Calculated properties

When zinc-blende HgSe (F-43m) is calculated with Stillinger-Weber (force field), the average volume per atom is 28.2 Å³/atom. When it is measured, the volume is 27.98 Å³/atom (diffraction).
When TaNSe (No. 129) is calculated with DFT-r2SCAN, the average volume per atom is 13.9 Å³/atom.
When body-centered tetragonal indium is calculated with PET-OMat-S (machine-learned potential), the average volume per atom is 27.5 Å³/atom. Experimentally, it has a volume of 25.49 Å³/atom (diffraction).
When Zn$_2$TeS (No. 115) is calculated with DFT-PBEsol, the average volume per atom is 23.4 Å³/atom.
When Al5InAs6 (Cm) is calculated with MACE-MPA-0+D3(BJ) (machine-learned potential), the average volume per atom is 23.6 Å³/atom.
We ran DFT-PBE on cubic strontium zirconate and found that its average volume per atom is 14.6 Å³/atom. In experiments on SrZrO3 (Pnma), the volume is 13.79 Å³/atom (diffraction).
When CeB$_2$C$_2$ (No. 127) is calculated with DFT-PBE, the average volume per atom is 10.9 Å³/atom. As measured, it has a volume of 11.19 Å³/atom (diffraction).
We ran DFT-PBE on Mg4ZnO5 (R-3m) and found that its average volume per atom is 9.7 Å³/atom.
We ran PET-OMat-S (machine-learned potential) on Sc$_3$AlIn$_2$N$_6$ (No. 12) and found that its average volume per atom is 11.5 Å³/atom.
When ScCoSi (No. 62) is calculated with MACE-MPA-0 (machine-learned potential), the average volume per atom is 14.6 Å³/atom.
We ran DFT-PBEsol on ZrTiN2 (P-6m2) and found that its average volume per atom is 10.6 Å³/atom.
When SrCu$_2$Sb$_2$ (No. 129) is calculated with DFT-r2SCAN, the average volume per atom is 22.5 Å³/atom.
When tetratantalum hafnium pentacarbide (No. 12) is calculated with DFT-PBEsol, the average volume per atom is 11.2 Å³/atom.
We ran PET-OMAD-S (machine-learned potential) on CaCu5-type SrCu$_5$ and found that its average volume per atom is 15.3 Å³/atom. In the lab, SrCu5 (P6/mmm) shows a volume of 16.21 Å³/atom (diffraction).
When Al$_2$GaBNP$_3$ (No. 38) is calculated with MACE-MPA-0 (machine-learned potential), the average volume per atom is 15.8 Å³/atom.
We ran SevenNet-l3i5 (machine-learned potential) on HfSiC$_2$ (No. 160) and found that its average volume per atom is 13.6 Å³/atom.
We ran DFT-PBE on InAg3 (I4/mmm) and found that its average volume per atom is 19.0 Å³/atom. Experiment gives InAg3 (Pm-3m) a volume of 17.79 Å³/atom (diffraction).
When rock salt gallium nitride (No. 225) is calculated with DFT-PBEsol, the average volume per atom is 9.4 Å³/atom. In the lab, GaN (P63mc) shows a volume of 11.52 Å³/atom (diffraction).
When AuCu$_2$Sn$_3$ (No. 12) is calculated with PET-OMAD-S (machine-learned potential), the average volume per atom is 19.6 Å³/atom.
We ran DFT-PBEsol on In$_4$GaAs$_5$ (No. 8) and found that its average volume per atom is 27.2 Å³/atom.
We ran MACE-MPA-0+D3(BJ) (machine-learned potential) on AsNbO$_4$ (No. 31) and found that its average volume per atom is 15.1 Å³/atom.
When Ga$_5$N$_2$Sb$_2$As (No. 5) is calculated with MACE-MPA-0 (machine-learned potential), the average volume per atom is 20.0 Å³/atom.
When TiGe$_2$O$_6$ (No. 5) is calculated with rigid-ion Morse (force field), the average volume per atom is 17.6 Å³/atom.
When Al$_4$Sb$_3$As (No. 215) is calculated with DFT-PBE, the average volume per atom is 28.6 Å³/atom.
When Si8GeC3 (Pm) is calculated with GFN1-xTB (tight binding), the average volume per atom is 16.4 Å³/atom.
We ran DFT-PBEsol on InAl$_2$N$_3$ (No. 8) and found that its average volume per atom is 12.0 Å³/atom.
When tin antimonide (No. 123) is calculated with DFT-PBE, the average volume per atom is 29.7 Å³/atom. Experimentally, SnSb (Fm-3m) has a volume of 28.79 Å³/atom (diffraction).
We ran SevenNet-l3i5+D3(BJ) (machine-learned potential) on AsSbSTe$_2$ (No. 12) and found that its average volume per atom is 26.5 Å³/atom.
We ran PET-OMAD-S (machine-learned potential) on In$_3$Al$_2$BN$_6$ (No. 157) and found that its average volume per atom is 12.0 Å³/atom.
We ran PET-OMAD-S (machine-learned potential) on ZrTiC (No. 160) and found that its average volume per atom is 14.9 Å³/atom.
When zinc blende ZnO is calculated with rigid-ion Morse (force field), the average volume per atom is 11.7 Å³/atom. As measured, ZnO (P63mc) has a volume of 11.90 Å³/atom (293 K, diffraction).
When KMgAs (P4/nmm) is calculated with PET-OMat-S+D3(BJ) (machine-learned potential), the average volume per atom is 25.9 Å³/atom.